Sc$_{2}$Pd$_{3}$Sn$_{2}$ [R3m]
functional: LDA
volume per atom: 18.3 Å3/atom

cubic BAs [F$\bar{4}$3m], at 3 GPa
functional: PET-OMAD-S (machine-learned potential)
volume per atom: 13.3 Å3/atom
lab value: BAs (F-43m) at ambient pressure: volume = 13.63 Å³/atom (diffraction)